formula & symmetry & system & theory & remark & V/N [Å^3/atom] & experimental value \\
\hline
Ag2CuIn & P3m1 & - & WC & - & 17.2 & - \\
CaFeGe2Pd & I-4m2 & - & HSE & not the ground state & 18.5 & - \\
Cu2MgO4Zn & Pmm2 & Pmm2 site ordering, fraction of unlike pairs = 33% & r²SCAN & - & 10.9 & - \\
AlC3Ga2Mn3Sc6 & C2/m & -0.8% strain applied along the [100] axis & r²SCAN & - & 15.1 & - \\
Li2Ba2BiSb & Imma & +1% biaxial strain in the (001) plane & HSE & - & 32.1 & - \\
As2GeTi4Zr2 & Amm2 & - & PET-MAD-S 1.6 (machine-learned potential) & - & 17.7 & - \\
O8Pb2Zr3 & C2/m & +1.5% (010) biaxial strain & HSE & - & 16.7 & - \\
Bi2O8PdPt & P2/m & - & PET-OMAD-S (machine-learned potential) & - & 12.9 & - \\
CdCsGaP2 & C2/m & - & PET-MAD-S 1.6 (machine-learned potential) & - & 28.3 & - \\
CaGa3Li & I-4m2 & -4.5% strain applied along the [100] axis & DFT-LDA & - & 17.9 & - \\
GeO3Zr & Pm-3m & - & MACE-MPA-0 (machine-learned potential) & - & 14.3 & - \\
Ag2O & P4_2/mnm & - & SevenNet-l3i5 (machine-learned potential) & - & 16.5 & Ag2O (Pn-3m): volume = 17.98 Å³/atom (diffraction) \\
Ca5Hg5LiSn & Imm2 & - & r²SCAN & - & 25.5 & - \\
Hf9Pd11 & I4/m & 4 GPa & PET-OMat-S (machine-learned potential) & - & 17.7 & - \\
In2Te3 & Imm2 & - & r2SCAN+rVV10 & - & 36.0 & In2Te3 (F-43m): volume = 35.18 Å³/atom (diffraction) \\
Al2Cu3Nb2Rh & P3m1 & - & GGA-PBEsol & - & 14.4 & - \\
Ge4Se5Sn & Immm & +2% strain applied along the [001] axis & r²SCAN & - & 23.5 & - \\
L10 NiPd & P4/mmm & - & GGA-PBEsol & - & 12.6 & - \\
Tl2MnGeTe4 & I-42m & - & GGA-PBEsol & - & 29.4 & volume = 30.70 Å³/atom (175 K, diffraction) \\
Cd5S3Te2 & Imm2 & -0.75% (010) biaxial strain & GGA-PBEsol & - & 28.0 & - \\
Ce4N4PdPt & Cmmm & - & PET-OMat-S (machine-learned potential) & - & 16.3 & - \\
AlIn2Se4 & I-4 & +0.75% (001) biaxial strain & r²SCAN & - & 29.4 & - \\
Be2SnPbAs4 & I-4 & at 4 GPa & r²SCAN & - & 21.6 & - \\
IrSn2 & Fm-3m & - & PET-MAD-S 1.6 (machine-learned potential) & - & 21.6 & volume = 21.22 Å³/atom (diffraction) \\
Si2Sr3Zn4 & C2/m & +2.25% (001) biaxial strain & DFT-LDA & - & 23.2 & - \\
HgSb2 & P-3m1 & - & GGA-PBEsol & - & 27.7 & - \\
Ag2CoIn2Pd & P3m1 & - & PET-OMat-S (machine-learned potential) & - & 17.4 & - \\
LiO6RuY2 & C2/m & 10 GPa & HSE & - & 10.5 & - \\
Sc2TaNbO8 & P2 & - & GGA-PBEsol & - & 11.5 & - \\
Au7Cu2In2 & Immm & +3% (001) biaxial strain & PET-OMAD-S (machine-learned potential) & - & 17.7 & - \\
PtRuW2 & P4/mmm & - & DFT-LDA & - & 14.5 & - \\
Al5BaNiPd & Imm2 & - & PET-OMat-S (machine-learned potential) & - & 19.4 & - \\